Simulation summary

DFT (r2SCAN) predicts that Ni3CaB2 [P6/mmm] has a volume of 10.9 Å³/atom. DFT (r2SCAN) predicts that Hf(CN2)2 [Pbcn] has an energy of formation of -0.63 eV/atom. PBEsol ΔSCF, scaled to measurement gives Gd2O(CO3)2 [P321] (remark: in a strongly distorted host) an estimated energy of Ce³⁺'s lowest 4f-5d absorption of 3.96 eV. hybrid DFT (HSE06) gives PdZnLa2O6 [P2_1/c] a volume of 12.4 Å³/atom. r2SCAN+rVV10 gives HgIn4Te2Se [P2/m] an energy of formation of -0.34 eV/atom. Experiment gives LuF3 (orthorhombic, Pnma) a density of 8.3 g/cm³ (298 K). DFT (r2SCAN) gives LuF3 [P-3c1] a density of 8.79 g/cm³, an energy above competing phases of 46 meV/atom and a cohesive energy of 6.09 eV/atom. DFT (r2SCAN) predicts that IrBa3O6 [P2_1/c] has a shear modulus of 24 GPa and a Young's modulus of 68 GPa. DFT (r2SCAN) gives IrPdO4 [P2/m] an energy of formation of -0.72 eV/atom. When Si3N4 (amorphous) is measured, the density is 3.1 g/cm³ (298 K). When Si3N4 (α, P31c) is measured, the cohesive energy is 3993.2 kJ/mol. DFT (r2SCAN) gives Si3N4 [R3] a density of 3.03 g/cm³, an energy above competing phases of 164 meV/atom and a cohesive energy of 5.86 eV/atom. r2SCAN+rVV10 gives Ta2SiTe4 [P2_1/c] a volume of 26.1 Å³/atom. DFT (r2SCAN) predicts that a Co2AcSi2(100) slab [P4/nmm] has a surface energy of 1.31 J/m2. As measured, WK2O4 (C2/m) has a density of 4.208 g/cm³ (monoclinic). DFT (r2SCAN) gives WK2O4 [C2/m] a density of 4.23 g/cm³, an energy above competing phases of -105 meV/atom and a cohesive energy of 5.38 eV/atom. DFT (r2SCAN) gives the (111) surface of PtCuBe2 [P4/mmm] a work function of 5.18 eV. DFT (r2SCAN) predicts that Sr2Ba9Si4O19 [I4mm] has a volume of 18.7 Å³/atom. DFT (r2SCAN) predicts that TaMoO4 [I41md] has a net moment of 0.00 μB/atom. DFT (r2SCAN) predicts that Al59Mo10Ti11 [P2/m] has a bulk modulus of 133 GPa. r2SCAN+rVV10 gives AgScC6Te2 [P2_1/m] a net moment of 0.00 μB/atom. DFT (r2SCAN) gives a Co19Si8B4(11-2) slab [C2] a surface energy of 2.31 J/m2. DFT-PBEsol gives Al3MoVSi [Pc] a volume of 14.3 Å³/atom. r2SCAN, without spin-orbit coupling, over all directions gives CaO2 [Pa-3] a mean electron mass of 4.66 m_e. DFT (r2SCAN) gives Re2Ta3C [P4_132] a bulk modulus of 300 GPa. DFT (r2SCAN) gives a TcBaK3Sb3F24(001) slab [Pmm2] (remark: may be polar) a surface energy of 0.28 J/m2. r2SCAN+U gives CsTiO2 [I-42d] a volume of 19.1 Å³/atom. DFT (r2SCAN) predicts that Zr2NS [P6_3/mmc] has an energy of formation of -1.83 eV/atom. r2SCANh predicts that Be7Cd31Tl2S40 [P1] has a calculated band gap of 1.11 eV. DFT (r2SCAN) predicts that Pd6TaNa [Pmmn] has a shear modulus of 52 GPa and a Young's modulus of 138 GPa. DFT (r2SCAN) predicts that GaSiCN [Pmc21] has a net moment of 0.00 μB/atom. DFT (r2SCAN) gives a BiCa2SbO6(01-12) slab [R3] a surface energy of 0.86 J/m2. DFT (r2SCAN) gives Sc2Mg2O5 [C2/c] a density of 3.81 g/cm³ and a cohesive energy of 6.22 eV/atom. r2SCAN+rVV10 predicts that Cd3TeSe2 [P3m1] has an energy of formation of -0.64 eV/atom. In experiments on ZnLaPO (P4/nmm), the band gap is 1.5 eV (approximate). hybrid DFT (HSE06) predicts that ZnLaPO [P4/nmm] has a calculated least direct gap of 1.43 eV and a calculated band gap with spin-orbit coupling of 1.39 eV. hybrid DFT (HSE06) predicts that Rb2GeO3 [Cmc2_1] has a calculated band gap of 4.63 eV.